Calculated properties

Within DFT-PBE, AlIn [P4/mmm] (+3% uniaxial strain along [001]) is found to have a density of states within about 0.2 eV of the Fermi level of 0.462 states/eV per atom, a mean Fermi velocity of 13.62 10⁵ m/s and a uniaxial stress, positive in tension of 1.289 GPa.
monoclinic Mn11NiO16 [P2] was studied in PBE+U, where its volume equals 11.7 Å³/atom.
cubic Fe3Co [Pm-3m] was studied in DFT-PBEsol (remark: doubtful: the cells may be in different spin or electronic states, so their differences needn't come from the stated change), where its resistivity times mean free path, ρλ (mean over directions) equals 3.845 10⁻¹⁶ Ω m².
Within DFT (LDA), trigonal ordered Si1.5Sn0.5C [P3m1] (remark: doubtful: it includes the strain energy of another functional's geometry) is found to have a formation energy of 0.10 eV/atom.
tetragonal Fe8Co7Ni [P4/mmm] ((001) in-plane biaxial strain of +2%, no out-of-plane cell relaxation) was studied in DFT-PBE, where its mean distance to the nearest neighbour equals 2.490 Å, its shortest distance from Co to its first shell of neighbours equals 2.476 Å and its longest distance from Co to its first shell of neighbours equals 2.501 Å.
triclinic HgGa2S4 (mercury thiogallate) [P1] was studied in DFT-HSE06 (remark: doubtful: it includes the strain energy of another functional's geometry), where its energy relative to the I-4 order equals 47.89 meV/atom.
Within DFT-PBEsol, monoclinic Si (silicon) [C2/m] (at 10 GPa) is found to have a density of states within about 0.4 eV of the Fermi level of 0.364 states/eV per atom and an enthalpy relative to the Pm-3m structure of -34.64 meV/atom.
CdCl2 [P-3m1] was studied in PBE+D3(BJ), where its density equals 4.074 g/cm³, its mean distance to the nearest neighbour equals 2.655 Å, its lattice constant a equals 3.856 Å, its lattice constant c equals 5.802 Å and its shortest distance from Cd to another atom equals 2.655 Å. When CdCl2 (R-3m) is measured, the density is 4.1 g/cm³.
Within MACE-MPA-0 (machine-learned potential), Mo3B [Cmcm] is found to have a volume of 13.1 Å³/atom.
Within Stillinger-Weber (force field), rhombohedral ordered Hg0.5Zn0.5Se0.5Te0.5 [R3m] is found to have a volume of 27.7 Å³/atom.
Within MACE-MPA-0 (machine-learned potential), a sheet of In2SeS is found to have a formation energy of -0.48 eV/atom.
Within DFT-PBEsol, monoclinic Mn3Cd3O8 [C2/m] (ε = +1.5% along [010], all other strain components zero) is found to have a mean distance to the nearest neighbour of 1.996 Å, a shortest distance from O to its first shell of neighbours of 1.914 Å and a longest distance from O to its first shell of neighbours of 2.282 Å.
Within DFT-PBEsol, tetragonal barium peroxide [I4/mmm] is found to have a formation energy of -1.97 eV/atom. Measurements on it find a formation enthalpy of -634.2 kJ/mol (298 K, Kubaschewski thermochemical tables).
Within SevenNet-l3i5 (machine-learned potential), beta-TaNO (ε_[100] = +2%, uniaxial) is found to have an energy relative to the unstrained cell of 3.405 meV/atom and a uniaxial stress, positive in tension of 4.995 GPa.
AuAlCl4 [C2/m] (at 2 GPa) was studied in GLLB-SC, where its electron effective mass equals 0.55 m_e.
Within DFT-PBEsol, orthorhombic magnesium silicon nitride is found to have a formation energy of -1.28 eV/atom.
orthorhombic ordered Hf0.75Ti0.25Ge [Cmmm] was studied in AM05, where its calculated band gap equals 0.00 eV.
orthorhombic GeSi2N4 [Imma] was studied in PET-MAD-S 1.6+D3(BJ) (machine-learned potential), where its volume equals 8.7 Å³/atom.
Within DFT-PBE, a freestanding sheet of SnZrTe4 (biaxially strained in plane by +2%) is found to have a density of states within about 0.2 eV of the Fermi level of 0.374 states/eV per atom, an energy relative to the unstrained cell of 5.540 meV/atom and a mean in-plane stress, positive in tension of 0.959 N/m.
Within SevenNet-0 (machine-learned potential), MoNbS2Se2 [P-6m2] (remark: doubtful: it includes the strain energy of another functional's geometry) is found to have a formation energy of -0.87 eV/atom.
Within SevenNet-0 (machine-learned potential), orthorhombic ZrVMn [Imma] is found to have a formation energy of -0.15 eV/atom.
trigonal MgAl2SnO6 [P-3m1] (-2% equibiaxial strain in (0001)) was studied in vdW-DF2, where its energy relative to the unstrained cell equals 9.137 meV/atom and its mean in-plane stress, positive in tension equals -6.153 GPa.
Within DFT (LDA), B2NAs [P3m1] is found to have a density of states within about 0.2 eV of the Fermi level of 0.169 states/eV per atom.
rhombohedral IrPt [R-3m] was studied in DFT-PBEsol, where its volume equals 14.5 Å³/atom.